We ran r2SCAN0 on AsS [C2/c] (at 1.5 GPa) and found that its computed smallest direct gap is 2.855 eV.
When RaAg2SiSe4 [I222] is calculated with PBE0, the computed band gap is 2.11 eV.
When D022 vanadium trialuminide [I4/mmm] is calculated with HSE, the density of states within about 0.2 eV of the Fermi level is 0.137 states/eV per atom.
When Cd4ZnSeTe4 [Cm] is calculated with Stillinger-Weber (force field), the volume is 31.5 Å³ per atom.
We ran PET-OMAD-S (machine-learned potential) on ReSTe [F-43m] (-1.5% uniaxial strain along [110]) and found that its volume is 20.9 Å³ per atom. Experimentally, unstrained ReSTe (F-43m) has a volume of 21.19 Å³/atom (diffraction).
We ran LDA on PdCuAuIn [Pmmm] (at 4.5 GPa) and found that its density of states within about 0.2 eV of the Fermi level is 0.372 states/eV per atom and its mean Fermi velocity is 7.505 10⁵ m/s.
When InAlSb2 [Cm] is calculated with GGA-PBEsol, the mean distance from the In site to its 10 nearest neighbours is 3.285 Å.
We ran GGA-PBEsol on KCdGeO3F [P-6m2] and found that its energy of formation is -1.46 eV per atom.
When Ti2Pd7 [C2/m] is calculated with GGA-PBEsol, the mean distance from the Pd site to its first shell of neighbours is 2.743 Å.
We ran PET-OMat-S (machine-learned potential) on BaSi7P10 [P1] and found that its shear modulus (Hill average) is 36.65 GPa, its Young's modulus (Hill average) is 88.70 GPa, its Poisson's ratio (Hill average) is 0.210, its longitudinal speed of sound in a polycrystal is 5.911 km/s, its transverse speed of sound in a polycrystal is 3.582 km/s and its elastic Debye temperature is 428.6 K.
We ran optPBE-vdW on HfTiV2Ge2 [Cmmm] and found that its density of states within about 0.4 eV of the Fermi level is 0.655 states/eV per atom.
When CsCaBi [P4/nmm] (at 3 GPa) is calculated with GGA-PBEsol (remark: doubtful: two programs disagree under PBEsol), the mean electron mass is 0.17 electron masses.
We ran LDA on ZnAs2Te [R3m] (-0.5% biaxial strain in the (0001) plane) and found that its hole mass (harmonic mean over directions) is 0.218 m_e, its energy relative to the unstrained cell is 0.413 meV/atom and its mean in-plane stress, positive in tension is -0.547 GPa.
When Al2SbBi [P-4m2] (on the lattice of Ga2SbBi) is calculated with rSCAN, the computed smallest direct gap is 1.087 eV.
When K2PdS2 [Cmc2_1] is calculated with vdW-DF3-opt1 (remark: doubtful), the hole mass (harmonic mean over directions) is 1.454 m_e.
We ran GGA-PBEsol on CdHgZn3Te5 [R3m] and found that its energy of formation is -0.32 eV per atom.
We ran MGGAC on AcCd2BiO6 [R3] (-2.4% biaxial strain in the (0001) plane) and found that its hole mass (harmonic mean over directions) is 3.064 m_e.
We ran r²SCAN on PdAuAg2Sn6 [P2] (+0.8% uniaxial strain along [100]) and found that its density of states within about 0.2 eV of the Fermi level is 0.383 states/eV per atom, its energy relative to the unstrained cell is 0.162 meV/atom and its uniaxial stress, positive in tension is 0.310 GPa.
When Ti2Ni4ZnAl [P-3m1] is calculated with GGA-PBEsol, the volume is 12.8 Å³ per atom.
When ZrTi3Se6Te2 [P3m1] is calculated with HSE, the density of states within about 0.4 eV of the Fermi level is 0.218 states/eV per atom.
We ran PET-OMat-S (machine-learned potential) on NiSn8 [P-62m] (remark: without LO-TO splitting) and found that its top optical phonon is 163 cm⁻¹.
We ran r²SCAN on Ir2AgCuAl6 [P3m1] (on the lattice of Ni2AgCuAl6) and found that its density of states within about 0.2 eV of the Fermi level is 0.238 states/eV per atom.
When elpasolite Cs2NaYBr6 [Fm-3m] (+1.6% biaxial strain in the (001) plane) is calculated with BLYP, the volume is 39.5 Å³ per atom. When unstrained Cs2NaYBr6 (Fm-3m) is measured, the volume is 36.12 Å³/atom (diffraction).
We ran GGA-PBEsol on CaPdBN [P4/nmm] and found that its shear modulus (Hill average) is 72.02 GPa, its Young's modulus (Hill average) is 183.1 GPa, its elastic constant C11 is 203.7 GPa, its elastic constant C12 is 93.17 GPa, its elastic constant C13 is 83.75 GPa and its elastic constant C33 is 279.8 GPa.
When MgLaPd2 [R-3m] is calculated with r2SCAN-L, the density of states within about 0.2 eV of the Fermi level is 0.452 states/eV per atom and the mean Fermi velocity is 5.220 10⁵ m/s.
When C10H5Cl2NO2 [P-1] (at 2 GPa) is calculated with HSE06+D3, the volume is 10.4 Å³ per atom. As measured, C10H5Cl2NO2 (P-1) at ambient pressure has a volume of 11.82 Å³/atom (173 K, diffraction).
When Pd3Se4 [C2/m] (-0.5% uniaxial strain along [100]) is calculated with r²SCAN, the computed band gap is 0.00 eV.
We ran HSE03 on CoNi5 [P4/mmm] and found that its net moment is 0.99 μB per atom.
We ran LDA on TiFe2Si3 [Cmmm] (remark: without LO-TO splitting) and found that its top optical phonon is 458 cm⁻¹.
When Hg2ZnSb2 [P3m1] (+0.5% biaxial strain in the (0001) plane) is calculated with r²SCAN, the lattice constant a is 4.405 Å, the lattice constant c is 7.820 Å, the density is 8.972 g/cm³, the mean distance to the nearest neighbour is 2.875 Å, the shortest distance from Sb to its first shell of neighbours is 2.779 Å and the longest distance from Sb to its first shell of neighbours is 3.150 Å.
When TiNbN2 [P4/mmm] (+1.6% biaxial strain in the (001) plane, other dimensions held) is calculated with LAK, the density of states within about 0.2 eV of the Fermi level is 0.478 states/eV per atom and the mean Fermi velocity is 7.715 10⁵ m/s.
When Sb3Ga3N5As [P3m1] (at 3 GPa) is calculated with LDA, the computed band gap is 0.00 eV.